Computed values

[r²SCAN] Ti₃NbIr₂ [Cmmm, #65] (remark: 60% if the elements aren't told apart): percentage of total facet area from the dominant form in the equilibrium morphology = 34.5 %
[r²SCAN+U] O'3-NaNiO2 [C2/m]: ρ_calc = 4.80 g cm⁻³; vs observed: density 4.72 g/cm³ (monoclinic low-temperature form)
[r²SCAN] TlNbTeO₆ [Ima2, #46]: E_f = -1.80 eV per atom
[r²SCAN+rVV10] Zn₅Te₄Se [I4̄, #82]: average volume per atom = 26.9 Å^3/atom
[r²SCAN] W₃₁Zn(110) [Fm3̄m, #225]: E_surf = 3.44 J m-2
[r²SCAN+rVV10] K₂Pt₃SnSe₆ [P3̄m1, #164]: bulk modulus = 30 GPa
[r²SCAN] Sc6AsSe3 [P21/m]: shear modulus G = 37 GPa, Young's modulus = 96 GPa
[r²SCAN] NdCu₄Ag [F4̄3m, #216], neutral Cu vacancy defect, Cu-rich: formation energy E_f = 0.92 eV
[LDA against the same mixture relaxed again] Sr₃Ca₂Bi₃ [P6₃/mcm, #193], compare: mixture: ΔE_LDA vs. competing-phase mixture = 4 meV per atom
[QSGW] Y₃InO₆ [R3̄, #148]: calculated bandgap = 7.07 eV; vs observed: Y1.5In0.5O3 (alloy, Ia-3): band gap 4.7 eV (film, UV-vis transmission)
[r²SCAN] Gd₇FeSc₈O₁₆ [R3̄m, #166]: average volume per atom = 16.9 Å^3/atom
[r²SCANh] AgIrS₂ [R3̄m, #166]: magnetic moment per atom = 0.00 μ_B/atom